DFT results

With DFT-LDA, we obtain for Ba2BiTaO6 (barium bismuth tantalum oxide) (P4/mmm, no. 123) a cell volume per atom of 15.3 A^3/atom.
Calculations on RhCu intermetallic (R-3m, no. 166) with DFT (PBEsol) yield a density ρ of 10.84 g/cm^3, a mean NN distance of 2.604 angstrom, a cell parameter a of 2.641 angstrom, a c of 12.67 angstrom and an avg. NN distance at the Rh site (12 neighbors) of 2.622 angstrom.
With DFT (PBEsol), we obtain for a free-standing 2D crystal of tantalum diselenide (TaSe2) (isotropic in-plane strain of -2%) (remark: without LO-TO splitting) an ω_max(Γ) of 271 cm^-1.
With MACE-MPA-0 (machine-learned potential), we obtain for ZrTiGe2S8 (Immm, no. 71) a min. optical phonon freq. at Γ (imag. as negative) of -39.51 cm^-1.
With DFT (PBEsol), we obtain for InGaSeTe (Fmmm, no. 69) a cell parameter a of 6.514 angstrom, a lattice constant b of 11.33 angstrom, a c of 11.60 angstrom, a density ρ of 6.065 g/cm^3, a mean NN distance of 2.700 angstrom and a minimum first-shell distance around Ga of 2.449 angstrom.
Calculations on NaCu3O2 (sodium copper oxide) (R-3m, no. 166) (at a pressure of 2.5 GPa) with BLYP yield an average electron effective mass of 2.76 m₀.
With r2SCAN meta-GGA, we obtain for NbWC2 (Pmm2) a cell volume per atom of 11.0 A^3/atom.
With r2SCAN meta-GGA, we obtain for Sr2HfZrO6 (strontium hafnium zirconium oxide) (P4/mmm, no. 123) a heat of formation of -3.58 eV/atom.
With DFT-LDA, we obtain for Mg3Lu intermetallic (Pm-3m, no. 221) a density of states within about 0.2 eV of the Fermi energy of 0.798 states/eV per atom and a ⟨vF⟩ of 5.269 10⁵ m/s.
Calculations on PbAl intermetallic (R-3m, no. 166) with DFT (PBE) yield a density ρ of 7.580 g/cm^3, a mean NN distance of 3.264 angstrom, a cell parameter a of 3.359 angstrom, a c of 15.75 angstrom and an avg. NN distance at the Pb site (12 neighbors) of 3.311 angstrom.
Calculations on rock-salt lead selenide (biaxial ε∥ = -1%, (111) plane) with DFT (PBE) (remark: doubtful: the gap is so narrow that the bands may be inverted) yield a harmonic mean of the directional hole effective masses of 0.125 m₀. Measurements on unstrained PbSe (halite, Fm-3m) find a hole mass of 0.34 m_e.
Calculations on MoVS4 (molybdenum vanadium sulfide) (P-6m2, no. 187) (biaxial ε∥ = +0.5%, (0001) plane) with DFT (PBEsol) yield a net magnetization of 0.10 μB per atom.
Calculations on HfZrN2 (hafnium zirconium nitride) (C2/m, no. 12) ((010)-plane biaxial strain: +2.4%, cell clamped out of plane) with DFT (PBEsol) yield a mean NN distance of 2.272 angstrom, a minimum first-shell distance around Zr of 2.297 angstrom and a maximum distance from Zr to its first-shell neighbors of 2.348 angstrom.
With DFT (PBEsol), we obtain for NiAs-type PtSb a density ρ of 12.79 g/cm^3, a mean NN distance of 2.751 angstrom, a cell parameter a of 4.166 angstrom, a c of 5.471 angstrom and an avg. NN distance at the Pt site (8 neighbors) of 2.759 angstrom. In experiments on it, a = 4.132, c = 5.483 Å.
With HSE06 hybrid DFT, we obtain for HfSnO4 (Cmmm) (+1% biaxial strain in the (001) plane) a theoretical band gap of 4.00 eV.
Calculations on GeSi4C (Imm2, no. 44) (+2% axial strain in the [001] direction) with PET-OMat-S (machine-learned potential) yield a cell volume per atom of 17.4 A^3/atom.